Calculated properties

Bi2 Ge1 O5 (Cmc2₁), uniaxial [010] strain of -3.6%; PBEsol; volume per atom: 14.2 Å³/atom [expt.: unstrained Bi2 Ge1 O5 (Cmc21): volume = 14.46 Å³/atom (diffraction)]
Pd3Au2AgIn2 (R3m); SevenNet-0 (machine-learned potential); volume per atom: 17.7 Å³/atom
Ag1 In2 Ni1 (P2₁/m); r2SCAN; volume per atom: 18.4 Å³/atom
pyrite-type GeN₂, biaxial ε∥ = +0.5%, (001) plane; PET-OMAD-S (machine-learned potential); volume per atom: 8.6 Å³/atom
N4 Sn3 Y1 (P6₃/mmc); optB88-vdW; volume per atom: 15.2 Å³/atom
Cu1 Fe1 Ir6 (P4/mmm); PBEsol; volume per atom: 13.5 Å³/atom
beta-CuCNS (R3m); MS2; volume per atom: 17.2 Å³/atom [expt.: CuCNS (Pbca): volume = 16.53 Å³/atom (diffraction)]
Co1 Fe1 Ni1 Pd1 (P2/m), biaxial ε∥ = +0.5%, (001) plane; CHGNet 0.3.0 (machine-learned potential); volume per atom: 12.3 Å³/atom
ordered WSe₁.₅Te₀.₂₅S₀.₂₅ (P1); r²SCAN+D3(BJ); volume per atom: 21.9 Å³/atom
Bi1 H1 In1 Tl1 (P3m1); r²SCAN+rVV10; volume per atom: 26.0 Å³/atom
Br1 Mn1 S2 Sb1 (C2/m); MACE-MPA-0 (machine-learned potential); volume per atom: 24.3 Å³/atom [expt.: volume = 23.38 Å³/atom (diffraction)]
C1 S2 Sc4 Se1 (P-1), biaxial ε∥ = +1.2%, (001) plane; r2SCAN; volume per atom: 17.4 Å³/atom